NbZnLaBaO$_6$ (#1) by MACE-MPA-0 (machine-learned potential) → volume 13.8 Å³/atom
B2 lead monotelluride, at 1.5 GPa by PET-MAD-S 1.6 (machine-learned potential) → volume 30.7 Å³/atom; vs observed: PbTe (Fm-3m) at ambient pressure: volume 29.18 Å³/atom (diffraction)